First-principles data

Crystal  Symmetry  Case  experiment  Functional  Remark  Result
Ge2 Pd2 Sr1  #139  -  band gap 0 eV (ThCr2Si2 type, a metal, no gap)  DFT-PBEsol  -  computed Eg 0.00 eV
Au1 Ga3 Sc2  #156  -  -  DFT-r2SCAN  -  density of states within about 0.2 eV of the Fermi energy 0.224 states/eV per atom
ZrTiSi4  Pmma  (100) surface, 3.6 Å film  -  DFT-HSE06  -  work function Φ 4.19 eV
Al1 F5 V1 (001)  #71  11.3 Å film  -  GAM  -  electron affinity (EA) 5.52 eV
ordered CuIn₀.₅Al₀.₅Se₂ (100)  #121  5.7 Å film  -  DFT-r2SCAN  -  E_vac − E_VBM 5.12 eV
La2 Na1 O6 Ru1  #14  Rh_Ru center, 1 in 4  -  MS0  not the ground state  computed width of the largest electronic gap close to EF 0.794 eV; computed HOMO-LUMO gap 0.416 eV
Cs5 Hg19  #87  -  -  DFT-r2SCAN  -  formation energy -0.25 eV per atom
Ca1 Ir2 Sc1 Ta1 (100)  #119  4.3 Å film  -  MS-B86bl  -  density of states within about 0.2 eV of the Fermi energy 1.047 states/eV per atom
Co2 Ga1 Ir2 Mn2 Si1  #115  Cu_Ga center, 1 in 4  -  DFT-PBEsol  -  density of states within about 0.4 eV of the Fermi energy 0.471 states/eV per atom; spin polarization near the Fermi level 68.21 %; total magnetic moment per cell 34.16 μB; highest spin moment of any atom 3.217 μB
InSb  Cmcm  Co substituting for In (site 1 of 2), 16.7% Co  -  OFR2  doubtful: the cells may differ in a second way, such as a distortion that only some of them made, so their differences needn't come from the stated change  density of states within about 0.4 eV of the Fermi energy 0.519 states/eV per atom
ordered CuAl₀.₅Ga₀.₅Te₂  #5  -  CuAl0.5Ga0.5Te2 (alloy, I-42d): band gap 1.65 eV (film, optical absorption)  DFT-HSE06  -  computed Eg 1.58 eV
As1 Ga2 N1  #6  O_N center (site 3 of 3), 1 in 6  -  DFT (LDA)  -  density of states within about 0.4 eV of the Fermi energy 0.147 states/eV per atom